Calculated properties

PBE+D3(BJ) gives NbPBr (P-6m2) a volume of 20 Å³ per atom.
PET-OMat-S+D3(BJ) (machine-learned potential) gives WS2 (P6_3/mmc) ((0001) biaxial strain, ε = +2%) a volume of 18 Å³ per atom. In experiments on unstrained WS2 (P63/mmc), the volume is 17.68 Å³/atom (diffraction).
MACE-MPA-0 (machine-learned potential) predicts that LuNi2B2C (I4/mmm) (+0.75% uniaxial strain along [110]) has a volume of 11 Å³ per atom.
PBEsol predicts that Rb2AgTiF6 (Fm-3m) has a volume of 16 Å³ per atom.
PBE predicts that Ba2BiTaO6 (P4/mmm) (under an applied pressure of 6 GPa) has a volume of 16 Å³ per atom.
CHGNet 0.3.0 (machine-learned potential) predicts that CuGaCl4 (Cmmm) (at 6 GPa) has a volume of 19 Å³ per atom. In the lab, CuGaCl4 (P-42c) at ambient pressure shows a volume of 24.90 Å³/atom (288 K, diffraction).
MACE-MPA-0 (machine-learned potential) predicts that MgZn (Pm-3m) (at 5 GPa) has a volume of 16 Å³ per atom.
PBEsol predicts that SrIn2P2 (P6_3/mmc) (uniaxial [0001] strain of +3%) has a volume of 26 Å³ per atom. In the lab, unstrained SrIn2P2 (P63/mmc) shows a volume of 25.86 Å³/atom (90 K, diffraction).
PBE+D3(BJ) predicts that 1T-HfS2 (P-3m1) has a volume of 22 Å³ per atom.
rev-vdW-DF2 gives BN (Fmm2) (uniaxial [100] strain of +1.2%) a volume of 9 Å³ per atom. When unstrained BN (F-43m) is measured, the volume is 5.91 Å³/atom (diffraction).
GFN1-xTB (tight binding) gives PbSi7 (I-42m) a volume of 24 Å³ per atom.
PBEsol predicts that Pb2HfSnO6 (Fm-3m) has a volume of 14 Å³ per atom.
GFN1-xTB (tight binding) predicts that WZ InAs has a volume of 28 Å³ per atom. When InAs (F-43m) is measured, the volume is 27.79 Å³/atom (diffraction).
MACE-MPA-0+D3(BJ) (machine-learned potential) predicts that Sn4S5Se3 (P3m1) ((0001) biaxial strain, ε = -1.5%) has a volume of 23 Å³ per atom.
PBEsol predicts that TlCl (Cmcm) has a volume of 29 Å³ per atom. Measurements on TlCl (Pm-3m) find a volume of 29.68 Å³/atom (diffraction).
PBE gives cubic Laves phase NaPt2 a volume of 18 Å³ per atom. In the lab, it shows a volume of 17.45 Å³/atom (diffraction).